DFT results

crystal & space group & case & lab value & theory & remark & average volume per atom [Å^3/atom] \\
\hline
CaAu$_4$In$_2$ & I4/mmm & - & - & PET-MAD-S 1.6 (machine-learned potential) & - & 20.8 \\
Cd$_3$SnSe$_2$Te$_2$ & P4mm & - & - & r2SCAN & - & 26.7 \\
CCl$_3$F$_3$Ge & C2/m & +2% [100] uniaxial strain & - & HSE06+D3 & - & 23.2 \\
LaF$_2$I & R$\bar{3}$m & -1.5% (0001) biaxial strain & - & PET-OMAD-S+D3(BJ) (machine-learned potential) & - & 20.7 \\
Zn$_2$LaAuTe$_4$ & P2/m & P = 3 GPa & - & PBEsol & doubtful: the cell's symmetry or starting geometry may have kept it from a lower structure & 24.8 \\
In2TeSe & P63mc & - & - & r2SCAN+D3(BJ) & - & 32.8 \\
In4SnC2Se & P-6m2 & - & - & r2SCAN & - & 19.1 \\
C16H6Cl2N4 & P21/c & - & volume = 11.69 Å³/atom (296 K, diffraction) & HSE06+D3(BJ) & - & 11.4 \\
TcPt$_3$O$_6$ & Cmmm & -1.5% (010) biaxial strain & - & PBEsol & - & 11.0 \\
HfPdCu & I4mm & -0.5% (110) biaxial strain & - & r2SCAN+D3(BJ)-ATM & - & 15.7 \\
InAlPAs & P3m1 & -3% [1$\bar{1}$00] uniaxial strain & - & r2SCAN+D3(BJ) & - & 23.5 \\
Nb6MoMn & Cmmm & - & - & r2SCAN & - & 16.7 \\
CdTiO$_3$ & Pna2$_1$ & -0.75% (010) biaxial strain & unstrained CdTiO3 (Pna21): volume = 11.03 Å³/atom (diffraction) & PET-OMat-S (machine-learned potential) & - & 11.4 \\
Li$_3$TaO$_4$ & Pmn2$_1$ & P = 2.5 GPa & Li3TaO4 (C2/c) at ambient pressure: volume = 9.43 Å³/atom (293 K, diffraction) & r2SCAN & - & 10.2 \\
Cu & R-3m & - & Cu (Fm-3m): volume = 11.81 Å³/atom (diffraction) & OFR2 & - & 11.3 \\
CuInSe$_2$ & R$\bar{3}$m & - & CuInSe2 (I-42d): volume = 24.26 Å³/atom (diffraction) & PBEsol & - & 19.6 \\